r2SCAN predicts that tetragonal CaGeTe$_2$ in P4/mmm has a crystal density of 5.12 g cm⁻³ and a cohesive energy (E$_{coh}$) of 3.53 eV/atom.
PBEsol predicts that rhombohedral ZnAlPS in R3m has a crystal density of 3.25 g cm⁻³ and an energy above the convex hull of competing phases of -7 meV/atom.
r2SCAN+rVV10, with independent particles gives 1T-niobium diselenide in P$\bar{3}$m1 a k (film, λ = 365 nm) of 1.12 and a film RI at 365 nm of 2.89.
r2SCAN gives tetragonal Nb$_8$Os in I4/mmm a mean atomic volume of 17.5 Å3/atom.
r2SCAN gives Nd2RhAg in P21/m a bulk modulus B of 72 GPa.
r2SCAN predicts that orthorhombic VAlB in Cmcm (remark: the magnetic order is undecided) has a magnetization M of 0.08 μB/atom.
r2SCAN gives tetragonal Sc$_4$Pt$_3$Al$_{16}$ in P4/mmm a principal plasma energy ratio ħω_p,mid/ħω_p,max of 1, a fraction of incident solar radiation absorbed by a flat surface of 43 %, a visible light transmittance of a film 10 nm thick of 18 %, a localized surface plasmon resonance quality factor −ε$_1$/ε$_2$ at 633 nm of 0.00, a R at 633 nm of 56 % and a ΔR between polarizations at 633 nm of 5 points.
r2SCANh predicts that rhombohedral Sc$_3$GaO$_6$ in R$\bar{3}$ (remark: without LO-TO splitting) has a highest Γ-point phonon frequency of 705 cm-1.
r2SCAN predicts that cubic LaPdBi in F$\bar{4}$3m has a magnetization M of 0.00 μB/atom.
HSE06 gives monoclinic CdZn$_2$Te$_3$ in Cc a calculated minimum direct band gap of 1.94 eV and a calculated fundamental gap including spin–orbit effects of 1.64 eV.
a model fitted to full electron-phonon transport (PBEsol, on bands fitted to HSE06's, with spin-orbit coupling) predicts that tetragonal Ag$_2$WSe$_4$ in I$\bar{4}$2m has a maximum n-type power factor (direction-averaged, from a model fitted to full matrix elements) of 9.6 μW/(cm K²).
a learned potential, Reuss's bound at 300 K, on a structure that the potential relaxed and DFT didn't gives cubic La$_3$Te$_4$ in I$\bar{4}$3d a MLIP-predicted bulk modulus (Reuss average) at 300 K of 57.6 GPa. Experiment gives it a bulk modulus of 50 GPa (experimental value quoted in Table 1).
r2SCAN gives orthorhombic La$_2$CdGe$_3$ in Pnma a formation energy from the elements of -0.77 eV/atom.
r2SCAN+rVV10 gives the (110) tetragonal ZrPd$_2$ surface in I4/mmm a γ$_{surf}$ of 1.80 J/m².
AMSET without the carriers' screening of phonons (r2SCAN's bands fitted to HSE06's, with spin-orbit coupling) predicts that monoclinic Cd$_2$Sn$_2$AsP$_3$ in C2 has an AMSET hole drift mobility at T = 300 K of 265 cm²/Vs, a (S²σ)_max for hole doping (AMSET, T = 300 K) of 17.2 μW/(cm K²), a p-type Seebeck coefficient S (10¹⁹ cm⁻³, 300 K, AMSET) of 237 uV/K, a p-type zT_max at 300 K for an assumed κ$_{lat}$ of 0.30, an AMSET hole mobility along the second-best axis at 300 K of 224 cm²/Vs and a polar optical phonon scattering rate of holes in the pure crystal at 300 K of 15.5 per ps.
r2SCAN predicts that orthorhombic ThAl in Cmcm has a crystal density of 7.97 g cm⁻³, an energy above the convex hull of competing phases of 12 meV/atom, a cohesive energy (E$_{coh}$) of 5.13 eV/atom and a density of states at the Fermi energy of 0.61 per eV per atom. Experiment gives ThAl (Cmcm) a density of 8.111 g/cm³ (X-ray density).